Calculated properties

Q: What does DFT (PBE) give for monoclinic ordered Ge₂.₅Sn₀.₅N₄ [Pm, No. 6] (remark: doubtful)?
A: The hole effective mass (harmonic mean over directions) is 5.601 m_e.

Task: estimate the hybrid DFT (HSE06) result for orthorhombic Ti₂SrBaO₆ [Amm2, No. 38].
Answer: theoretical minimum direct band gap 3.789 eV
Experiment gives Ti2SrBaO6 (alloy, Pm-3m) a smallest direct gap of 3.96 eV (film, optical transmittance).